Calculated properties

Ti2CuAl in Pmmm, orthorhombic; EAM (force field) (remark: doubtful: it relaxed to a cell whose proportions differ from the given one's by over 8%); Hill shear modulus 27.51 GPa; Hill Young's modulus EH 75.30 GPa; Poisson's ratio (Voigt–Reuss–Hill average) 0.368; polycrystalline P-wave velocity 5.249 km s⁻¹; polycrystalline transverse sound velocity 2.396 km s⁻¹; Debye characteristic temperature from elastic data 318.2 K
LiAl2B6 in P6/mmm, hexagonal; PET-OMAD-S (machine-learned potential); average volume per atom 8.3 Å3/atom
Mg2Hg4SSe5 in P3m1, trigonal; r²SCAN; average volume per atom 27.9 Å3/atom
MnCoO4 in P21, monoclinic; HSE06+D3(BJ); magnetic moment 0.67 μ_B/atom
HfTaS2Se2 in C2/m, -0.75% biaxial strain in the (100) plane; r2SCAN+D3(BJ); distance from sulfur to the furthest atom in its first coordination sphere 2.521 Å; relative change in the (100) interplanar spacing 0.296 %
RuNiAg5Al in Pmm2; r²SCAN; density of states N(E) averaged over approximately EF ± 0.2 eV 0.476 states/eV per atom; spin polarization near the Fermi level -28.75 %; maximum spin magnetic moment on a single atom 1.112 μ_B
C6H6 in Pbca, +2.25% biaxial strain in the (010) plane, other dimensions held; MN12-SX; calculated smallest direct gap 5.419 eV [experimental value: unstrained C6H6 (Pbca): band gap 7.6 eV (lower end of the quoted range of measured gaps)]
Pt6AgAuZn4 in I4/mmm, tetragonal; GGA-PBEsol (remark: without LO-TO splitting); highest phonon wavenumber at q = 0 (without LO–TO splitting) 222 cm^-1
CO2-III, under 0.5 GPa pressure; r2SCAN+D4; average volume per atom 13.1 Å3/atom [experimental value: CO2 (Pa-3) at ambient pressure: volume 14.82 Å³/atom (150 K, diffraction)]
Mn8Sn in I4/mmm, +1% uniaxial strain along [001]; PET-OMat-S (machine-learned potential); average volume per atom 11.9 Å3/atom
LiNbS3 in Amm2, orthorhombic; GGA-PBEsol; calculated density 2.866 g/cm³; average nearest-neighbor distance 2.286 Å; lattice constant a 4.544 Å; lattice constant b 6.664 Å; c 7.501 Å; average nearest-neighbor distance at the 11-coordinate Li site 3.369 Å
CoPt2Cu in P4/mmm, tetragonal; HSE (remark: doubtful: it includes the strain energy of another functional's geometry); E_f -0.38 eV per atom